At the DFT (r2SCAN) level, NaHg in P4/mmm shows a ΔEf of -0.25 eV atom⁻¹. In the lab, NaHg (Cmcm) shows a formation enthalpy of -43 kJ/mol (298 K).

At the DFT (r2SCAN) level, LiH in No. 136 shows a ΔEf of -0.43 eV atom⁻¹. In the lab, LiH (Fm-3m) shows a formation enthalpy of -0.469 eV/atom (powder, tabulated standard enthalpy of formation).